DFT results

Task: estimate the r²SCAN+rVV10 result for Ta2IrCo5 in Amm2.
Answer: N(E) within ~0.2 eV of EF 0.745 states/eV per atom

Q: What does GW (G0W0@r²SCAN) give for Ge2Sn3S4Se6 in P3m1?
A: The theoretical Eg (direct) is 1.179 eV.

Q: What does TASK give for Mg₄TaNbN₆ in C2, no. 5?
A: The effective mass of electrons is 0.45 mₑ.

Task: estimate the HSE06 result for RbBeBr₂Cl in Cmc2₁, no. 36 (remark: doubtful: it includes the strain energy of another functional's geometry).
Answer: ΔE_mix vs. Cmc21 RbBeCl₃ and Cmc21 RbBeBr₃ -2.647 meV/atom

Q: What does r2SCAN give for La₂InFeO₆ in R3̄, no. 148 (remark: not the ground state)?
A: The net magnetization is 0.50 μB per atom.

Q: What does SCAN+rVV10 give for AgAlS2 in P3m1 (-1% biaxial strain in the (10-10) plane)?
A: The theoretical VBM–CBM gap is 2.32 eV.
When unstrained AgAlS2 (chalcopyrite, I-42d) is measured, the band gap is 3.13 eV.

Q: What does PET-OMAD-S+D3(BJ) (machine-learned potential) give for Zn₃InAlS₆ in R3m, no. 160?
A: The G_Hill is 25.82 GPa, the Hill-averaged Young's modulus is 68.97 GPa, the C11 is 112.0 GPa, the C12 is 53.70 GPa, the C13 is 42.02 GPa and the C33 is 129.7 GPa.

Task: estimate the AM05 result for Ba4N2HI in R-3m (+2.25% uniaxial strain along [0001]).
Answer: ΔE vs. the undeformed cell 2.331 meV/atom and uniaxial stress (tension positive) 1.214 GPa

Q: What does r2SCAN give for Cd2Zn2SeTe3 in P-4m2?
A: The effective mass of electrons is 0.10 mₑ.

Q: What does PET-OMat-S (machine-learned potential) give for ordered Si₀.₅Ge₀.₅ in C2/m, no. 12?
A: The average κL at 300 K is 50.82 W/m-K and the κl,avg (300 K, no isotope scattering) is 57.01 W/m-K.

Task: estimate the PBEsol result for InGa₂AlSb₄ in P4̄2m, no. 111 (+2% equibiaxial strain in (001), other strain components zero).
Answer: theoretical VBM–CBM gap 0.00 eV

Q: What does HLE17 give for RbCu3Se2 in P-3m1?
A: The harmonic average of the effective mass of holes over crystal directions is 0.918 mₑ.

Task: estimate the LDA result for Mg2AuIn in Fm-3m (remark: doubtful).
Answer: average band velocity magnitude at EF 13.39 10⁵ m/s

Task: estimate the LDA result for RhPt₃ in Pmmm, no. 47 (remark: doubtful: it includes the strain energy of another functional's geometry).
Answer: heat of formation 0.01 eV atom⁻¹

Task: estimate the LDA result for ordered Mg₁.₇₅Zn₀.₂₅Sn in P4̄3m, no. 215.
Answer: volume per atom 24.2 Å^3/atom

Task: estimate the PET-MAD-S 1.6 (machine-learned potential) result for ordered InSb₀.₅P₀.₅ in Cm, no. 8.
Answer: volume per atom 30.1 Å^3/atom

Q: What does PET-MAD-S 1.6 (machine-learned potential) give for FrCs₂TaO₄ in I4̄2m, no. 121?
A: The lowest zone-centre optic mode frequency (negative when imaginary) is -49.25 1/cm.

Q: What does vdW-DF-cx give for In₇P₂As₅ in R3m, no. 160 (remark: doubtful: it includes the strain energy of another functional's geometry)?
A: The heat of formation is -0.19 eV atom⁻¹.

Q: What does PBEsol give for La₄Pd₃O₈ in I4/mmm, no. 139 (+1.6% equibiaxial strain in (001), other strain components zero) (remark: without LO-TO splitting)?
A: The top zone-centre optical mode is 541 1/cm.

Task: estimate the WC result for Na₃LuF₆ in R3, no. 146.
Answer: theoretical Eg (direct) 5.939 eV

Q: What does r2SCAN give for In4NAs3 in Pmm2?
A: The heat of formation is -0.21 eV atom⁻¹.

Task: estimate the PBEsol result for beta-Be₃N₂ (remark: without LO-TO splitting).
Answer: top zone-centre optical mode 1107 1/cm

Q: What does HSE06 give for Mo₂B₃ in Imm2, no. 44 (remark: without LO-TO splitting)?
A: The top zone-centre optical mode is 824 1/cm.

Task: estimate the r2SCAN result for CaAl₂P₂ in R3̄m, no. 166.
Answer: volume per atom 21.4 Å^3/atom

Q: What does SCAN give for rocksaline MgMoN₂ (under biaxial strain of +2.4% in the (112̄0) plane)?
A: The volume per atom is 10.0 Å^3/atom.
Experimentally, unstrained MgMoN2 (P63/mmc) has a volume of 9.68 Å³/atom (298 K, diffraction).

Task: estimate the PET-OMat-S (machine-learned potential) result for Ag₂ZrP₂ in P3̄m1, no. 164.
Answer: lowest zone-centre optic mode frequency (negative when imaginary) 85.14 1/cm

Task: estimate the PBEsol result for PbAl₄Sb₄S in R3m, no. 160.
Answer: volume per atom 30.2 Å^3/atom

Q: What does AM05 give for Li₃VS₃Se in R3m, no. 160?
A: The heat of formation is -1.02 eV atom⁻¹.

Task: estimate the rSCAN result for TiSi in Cmcm, no. 63.
Answer: N(E) within ~0.2 eV of EF 0.357 states/eV per atom and average band velocity magnitude at EF 3.383 10⁵ m/s

Q: What does PET-MAD-S 1.6 (machine-learned potential) give for BeAg₂I₄ in I4̄2m, no. 121 (remark: without LO-TO splitting)?
A: The top zone-centre optical mode is 403 1/cm.

Task: estimate the MACE-MPA-0 (machine-learned potential) result for Sr2LaFeO6 in Fm-3m (remark: not the ground state).
Answer: G_Hill 38.61 GPa, Hill-averaged Young's modulus 104.0 GPa, C11 199.7 GPa, C12 69.48 GPa, C44 26.82 GPa and ν (Hill average) 0.346

Task: estimate the DD-PBE0 result for SnPbCl2I2 in P-1.
Answer: theoretical VBM–CBM gap 3.31 eV